Benchmark for Bi4Cu3V2O14 (P-1)

Volume
- experiment: 13.40 Å³/atom (293 K, diffraction)
- calculated, r2SCAN: 13.42 Å³/atom
- calculated, r2SCAN+U: 13.46 Å³/atom